Calculated properties

formula	space group	case	functional	remark	result	experiment
NaLuTe2	P3m1	P3m1 order with 25% unlike pairs	r²SCAN	-	density 6.200 g/cm³; mean distance to the nearest neighbour 3.059 Å; lattice constant a 4.173 Å; lattice constant c 32.19 Å	-
orthorhombic RbTlAg2Te2 (rubidium thallium silver telluride)	Pmma	P2/m chemical order, 50% hetero-pairs	WC	doubtful: it includes the strain energy of another functional's geometry	energy relative to the P-3m1 order with 25% unlike pairs 16.55 meV/atom	-
orthorhombic Cu-Nb-Mo compound CuNbMo14	Cmmm	pressurized to 6 GPa	r²SCAN	-	longest distance from Mo to its first shell of neighbours 3.176 Å; change in volume -2.199 %	-
monoclinic W-Cu-Al compound W3Cu2Al4	C2/m	-	r²SCAN	-	volume 14.3 Å³ per atom	-
tetragonal Zr2Ti4TaMoGe4	I4mm	-	N12	-	density of states within about 0.4 eV of the Fermi level 0.739 states/eV per atom	-
TaPb2	Fddd	+1% uniaxial strain along [010]	PBEsol	-	volume 23.7 Å³ per atom	-
monoclinic C2F6O	P21/m	-	rev-vdW-DF2	-	mean distance from the O site to its 4 nearest neighbours 1.818 Å	-
tetragonal Ru-Al compound RuAl2	I4/mmm	uniaxially strained by +2% along [110]	r²SCAN	-	energy relative to the unstrained cell 5.148 meV/atom; uniaxial stress, positive in tension 6.023 GPa	-
orthorhombic Ti3VO8 (titanium vanadium oxide)	Immm	lattice fixed to that of HfTi3O8	HSE06	-	largest spin moment on one atom 0.902 μB	-
TiVFeCo	F-43m	-1.6% biaxial strain in the (001) plane	PBEsol	-	density of states within about 0.2 eV of the Fermi level 0.990 states/eV per atom; mean Fermi velocity 2.289 10⁵ m/s; spin polarisation near the Fermi level 51.65 %; largest spin moment on one atom 1.009 μB; energy relative to the unstrained cell 6.017 meV/atom; mean in-plane stress, positive in tension -4.446 GPa	-
brownmillerite Sr2In2O5	-	uniaxially strained by -1% along [010]	PBEsol	-	volume 15.3 Å³ per atom	unstrained Sr2In2O5 (Ima2): volume 15.46 Å³/atom (diffraction)
tetragonal Cs5CuO2Te	P4/mmm	-	r²SCAN	-	volume 38.1 Å³ per atom	-
tetragonal MgHgGe2As4	I-4	-	r²SCAN	-	hole mass (harmonic mean over directions) 0.078 m_e; shear modulus (Hill average) 30.32 GPa; Young's modulus (Hill average) 78.08 GPa; elastic constant C11 91.24 GPa; elastic constant C12 47.44 GPa	-
87R-carborundum	-	+1.6% (0001) biaxial strain	r²SCAN	doubtful: the result may have an error that comes from the set-up or the analysis	hole mass (harmonic mean over directions) 0.574 m_e	unstrained SiC (6H, P63mc): hole mass 1 m_e
orthorhombic Cu-Mo compound Cu3Mo13	Amm2	[100], [001] shear strain component = +1.5%	optPBE-vdW	-	calculated band gap 0.00 eV	-
hexagonal CaPt6B2 (calcium platinum boride)	P6/mmm	pressurized to 3 GPa	PBEsol	-	volume 15.9 Å³ per atom	-
SrCd2F6	C2/m	-	GLLB-SC	-	electron effective mass 0.73 electron masses	-
rhombohedral B7As3Sb4	R3	-	r²SCAN	-	hole mass (harmonic mean over directions) 0.214 m_e	-
orthorhombic V2MoGe (vanadium molybdenum germanide)	Ama2	lattice fixed to that of V2MoSi	r²SCAN	-	reflectance at 589 nm 60.38 %; refractive index at 589 nm 4.399; extinction coefficient at 589 nm 3.906; refractive index at 193 nm 1.723; extinction coefficient at 193 nm 2.400	-
monoclinic Ba-Sr-Pt-Zn compound BaSrPt2Zn3	Cm	-	r²SCAN	-	volume 22.6 Å³ per atom	-
trigonal ordered In0.75Ga0.25Se	P3m1	-	LDA	doubtful: the gap is so narrow that the bands may be inverted	hole mass (harmonic mean over directions) 0.088 m_e	-
rhombohedral Nb-Pt compound Nb6Pt7	R-3m	-	PBEsol	-	density of states within about 0.4 eV of the Fermi level 0.854 states/eV per atom; shear modulus (Hill average) 90.55 GPa; Young's modulus (Hill average) 242.8 GPa; elastic constant C11 458.3 GPa; elastic constant C12 175.5 GPa; elastic constant C13 142.6 GPa	-
rhombohedral Hf3O (hafnium oxide)	R32	-	r²SCAN	-	calculated band gap 0.00 eV	-
Sn3TeSe5	R3	-	HSE06+D3(BJ)	-	calculated band gap 0.94 eV	-